DFT results

Within HSE03, KAgTe (space group P4/nmm, tetragonal) (+1.5% uniaxial strain along [100]) is found to have a calculated minimum vertical band gap of 1.423 eV.
Within GLLB-SC, Li3Te4TaO12 (space group P1, triclinic) (-2.25% biaxial strain in the (001) plane) is found to have a calculated energy gap of 4.83 eV.
Within DFT (PBEsol), Ti2Mo9Cu (space group C2/m) (+3.38% shear strain between [100] and [001]) is found to have an average nearest-neighbour interatomic distance of 2.647 Å, a d_min(Ti–first shell) of 2.632 Å and a maximum distance from Ti to its first-shell neighbors of 3.204 Å.
Within DFT (PBE), EuPbTe2 (space group R-3m, rhombohedral) (+0.8% uniaxial strain along [0001]) is found to have a cell length a of 4.634 Å, a c lattice constant of 23.04 Å, a calculated density of 7.144 g/cm³, an average nearest-neighbour interatomic distance of 3.288 Å, a d_min(Pb–first shell) of 3.304 Å and a maximum distance from Pb to its first-shell neighbors of 3.304 Å.
Ta3NbC4 (space group Fmmm) was studied in SevenNet-l3i5 (machine-learned potential), where its average volume per atom equals 11.3 A^3/atom.
Au2AgIn2 (space group P3m1, trigonal) was studied in DFT-LDA, where its calculated energy gap equals 0.00 eV.
A two-dimensional crystal of VReSe4 (on the lattice of VReS4) was studied in DFT (PBE), where its electron band mass equals 0.51 m_0.
Within vdW-DF-C09, ordered W0.5Mo0.5Se2 (space group P-6m2, hexagonal) is found to have a lowest ω_opt(Γ) (< 0 if imaginary) of 30.13 cm⁻¹.
ScMo2Cr (space group P2/m, monoclinic) (-2% biaxial strain in the (100) plane) was studied in DFT (PBE), where its mean density of states in a window of roughly ±0.2 eV centred on EF equals 1.057 states/eV per atom, its average electron speed at the Fermi level equals 3.522 10⁵ m/s, its elastic strain energy equals 9.460 meV per atom and its mean in-plane stress (negative in compression) equals -4.797 GPa.
Within DFT (PBE), Bi2RuFeO6 (space group R3) is found to have a magnetic moment of 0.48 μB per atom.
paraelectric LiNbO3 (space group R-3c) (-1% biaxial strain in the (11-20) plane) was studied in DFT (PBEsol), where its average volume per atom equals 10.4 A^3/atom. Measurements on unstrained LiNbO3 (R-3c) find a volume of 10.29 Å³/atom (diffraction).
Within DFT (r2SCAN), Ca2SbH (space group P-6m2, hexagonal) (at 6 GPa) is found to have a cell length a of 4.882 Å, a c lattice constant of 5.698 Å, a calculated density of 2.865 g/cm³, an average nearest-neighbour interatomic distance of 2.819 Å and an average nearest-neighbor distance at the 5-coordinate Sb site of 2.831 Å.
Cs2GeCl3I3 (space group R3m) was studied in DFT (PBE), where its calculated energy gap equals 0.32 eV.
Mn2PtNi (space group Pmmm, orthorhombic) (+1.5% biaxial strain in the (001) plane, other dimensions held) was studied in DFT-LDA (remark: doubtful), where its lowest ω_opt(Γ) (< 0 if imaginary) equals 111.8 cm⁻¹.
Within DFT-LDA, 15R-ZnS is found to have a calculated minimum vertical band gap of 1.775 eV. Experiment gives ZnS (sphalerite, F-43m) a band gap of 3.8 eV (p-type).
Within DFT (PBE), Zn3SO2 (space group Cmc21, orthorhombic) (+1% biaxial strain in the (001) plane) is found to have an electron band mass of 0.15 m_0.
tetragonal ZrO2 (at 7.5 GPa) was studied in PBE+SOC (remark: doubtful), where its harmonic mean of the directional hole effective masses equals 1.090 m_0.
Within DFT (PBE), ordered Sc0.5In0.5N (space group P3m1, trigonal) is found to have a lowest ω_opt(Γ) (< 0 if imaginary) of 119.2 cm⁻¹.
Within rev-vdW-DF2, ordered Sn0.75Ge0.25O (space group C2/m, monoclinic) is found to have an average volume per atom of 17.5 A^3/atom.
YAlAs2 (space group P4/mmm, tetragonal) was studied in PET-OMat-S (machine-learned potential), where its lowest ω_opt(Γ) (< 0 if imaginary) equals -62.82 cm⁻¹.
PbCdSSe (space group R3m, rhombohedral) (at 1 GPa) was studied in LDA (VWN), where its electron band mass equals 0.20 m_0.
LaYSc2O6 (space group P4/mmm, tetragonal) was studied in DFT (PBEsol), where its electron band mass equals 0.58 m_0.
Within PET-OMAD-S+D3(BJ) (machine-learned potential), InGa3Al2N6 (space group P3m1, trigonal) (-2.25% biaxial strain in the (0001) plane) is found to have an elastic strain energy of 14.79 meV per atom and a mean in-plane stress (negative in compression) of -9.465 GPa.
Within DFT-LDA, CsKHCl (space group P4mm) is found to have an electron band mass of 0.79 m_0.
GaAlAsSb (space group R3m, rhombohedral) was studied in DFT (PBEsol) (remark: without LO-TO splitting), where its highest-frequency Γ mode without LO–TO splitting equals 350 cm⁻¹.
Within DFT (PBE), Fe (space group Fm-3m, cubic) (remark: doubtful) is found to have an elastic tensor component C44 of 240.7 GPa, a Poisson's ratio (Voigt–Reuss–Hill average) of 0.246, a vL (polycrystal) of 7.586 km s⁻¹, a polycrystalline transverse sound velocity of 4.400 km s⁻¹ and a θD from the mean sound velocity of 667.2 K. Experimentally, Fe (Im-3m) has a longitudinal speed of sound of 5950 m/s (298 K, electrolytic iron) and a transverse speed of sound of 3230 m/s (from measured elastic properties). Experimentally, Fe (α, Im-3m) has a Poisson's ratio of 0.28 (293 K) and a Debye temperature of 467 K (bulk).
LiCuIBr (space group P3m1, trigonal) was studied in GW (G₀W₀@PBE), where its calculated minimum vertical band gap equals 2.834 eV.
PbCdS2 (space group P3m1) (at 1.5 GPa) was studied in GLLB-SC (remark: doubtful), where its harmonic mean of the directional hole effective masses equals 0.824 m_0.
hexagonal La2O2S (+0.75% biaxial strain in the (0001) plane) was studied in MACE-MPA-0 (machine-learned potential) (remark: without LO-TO splitting), where its highest-frequency Γ mode without LO–TO splitting equals 378 cm⁻¹.
Cu3Au-type ScPt3 was studied in AM05, where its mean density of states in a window of roughly ±0.2 eV centred on EF equals 0.669 states/eV per atom, its G_Hill equals 110.9 GPa, its Young's modulus (Voigt–Reuss–Hill average) equals 286.1 GPa, its elastic tensor component C11 equals 335.2 GPa, its elastic tensor component C12 equals 173.5 GPa and its elastic tensor component C44 equals 137.0 GPa.
PbS (space group Fm-3m) (on the lattice of PbSe) was studied in DFT (PBEsol), where its K0 equals 38 GPa. In the lab, unstrained PbS (galena, Fm-3m) shows a bulk modulus of 52.88 GPa (298 K).
FeCoPdNi (space group Pmmm, orthorhombic) (+3.6% shear strain between [001] and [100]) was studied in DFT (PBE), where its mean density of states in a window of roughly ±0.2 eV centred on EF equals 0.673 states/eV per atom, its spin polarisation in the vicinity of the Fermi level equals -58.48 %, its largest atomic spin magnetic moment equals 2.895 μ_B, its elastic strain energy equals 6.181 meV per atom and its τ_shear equals 4.286 GPa.